MnSn4 in Fmmm; HSE; theoretical bandgap 0.00 eV
BaPbBO3Br in P3, -1.2% biaxial strain in the (0001) plane; r²SCAN; theoretical bandgap 4.39 eV
InGaAl2N4 in R-3m, -2% uniaxial strain along [0001]; HSE; theoretical minimum direct band gap 3.856 eV
ThTeF2 in Pmmn, orthorhombic; mBJ (remark: doubtful); conduction-band effective mass 2.37 mₑ
Tl2PbI4 in C2/m, monoclinic; GGA-PBEsol; reciprocal of the direction-averaged inverse hole effective mass 0.354 mₑ; shear modulus (VRH average) 6.81 GPa; Young's modulus (Voigt–Reuss–Hill average) 17.27 GPa; Voigt-Reuss-Hill Poisson ratio ν_VRH 0.269; longitudinal sound velocity v_l (polycrystalline) 1.816 km/s
Pd3CuIn2 in P4/mmm; GGA-PBEsol (remark: without LO-TO splitting); highest phonon wavenumber at q = 0 (without LO–TO splitting) 189 1/cm
Nb3Au2 in I4/mmm, tetragonal, uniaxially strained by -1.5% along [100]; r²SCAN; mean atomic volume 17.6 Å³/atom; vs lab value: unstrained Nb3Au2 (I4/mmm): volume = 17.34 Å³/atom (diffraction)
Ta2Nb2Pt in Cm; SevenNet-l3i5 (machine-learned potential); mean atomic volume 18.1 Å³/atom
hydrogen bromide phase III in Cmc2_1, orthorhombic, pressurized to 0.5 GPa; HSE06+D3 (remark: without LO-TO splitting); highest phonon wavenumber at q = 0 (without LO–TO splitting) 2416 1/cm
Ga5PAs4 in I-4m2, tetragonal, +0.8% (001) biaxial strain; HSE (remark: without LO-TO splitting); highest phonon wavenumber at q = 0 (without LO–TO splitting) 356 1/cm
TaAu in P4/mmm, 3 + 3 superlattice; GGA-PBEsol; average DOS within approximately ±0.4 eV of the Fermi level 0.572 states/eV per atom; isotropically averaged Drude plasma energy 3.915 eV; ab-plane unscreened plasma frequency 4.146 eV; c-axis unscreened plasma energy 3.407 eV; direction-averaged resistivity scaling figure of merit (ρ_0λ) 16.26 10⁻¹⁶ Ω m²; basal-plane ρλ 14.24 10⁻¹⁶ Ω m²
AgZr6Al in P4/mmm, tetragonal; EAM (force field); lowest zone-center optical phonon frequency (negative if imaginary) 85.07 1/cm
NaAlSe2 in I4/mcm; GGA-PBEsol; mean atomic volume 22.4 Å³/atom; vs lab value: NaAlSe2 (C2/c): volume = 24.88 Å³/atom (diffraction)
CaMn2Sn2 in I4/mmm, tetragonal; r²SCAN; net spin moment 0.00 Bohr magnetons per atom
Sr2BiBr in R-3m, rhombohedral; HISS; mean atomic volume 38.1 Å³/atom
ZrNbAs2 in P-6m2; HSE; formation energy per atom -0.94 eV atom⁻¹